Crystal	Space group	Case	measured	Functional	Remark	Highest phonon wavenumber at q = 0 (without LO–TO splitting) [cm⁻¹]
LiYTe₂	R3̄m	-	-	PET-MAD-S 1.6 (machine-learned potential)	without LO-TO splitting	228
InBiSe	P2₁/m	-	-	rVV10	without LO-TO splitting	191
Na₂TeO₄ (sodium tellurate)	I4/mmm	-	-	r2SCAN	without LO-TO splitting	767
PtSbSe	Pmn2₁	-	-	PET-MAD-S 1.6 (machine-learned potential)	without LO-TO splitting	205
Rh₃CuAl₄	P4/mmm	-	-	PBEsol	without LO-TO splitting	398
AgKH2	R3m	-	-	r2SCAN+D4	without LO-TO splitting	1051
CaO (calcium oxide)	P6₃/mmc	-0.75% isotropic strain within the (0001) plane	unstrained CaO (Fm-3m): highest zone-centre phonon = 295 cm⁻¹ (infrared dielectric response)	PBEsol	without LO-TO splitting	528
ordered CuZn₀.₅Cd₀.₅VO₄	C2/m	-	-	r2SCAN+D3(BJ)-ATM	without LO-TO splitting	846
Ca₂IrPt₃	R3̄m	-	-	PBEsol	without LO-TO splitting	229
Sr₂CuO₃ (distrontium cuprate)	Immm	-	-	SevenNet-0 (machine-learned potential)	without LO-TO splitting	471
CaRh₂Zn₂B	P4/mmm	-	-	HSE06	without LO-TO splitting	555
Sr₂LuPO₆	Fm3̄m	-	-	SevenNet-0 (machine-learned potential)	without LO-TO splitting	818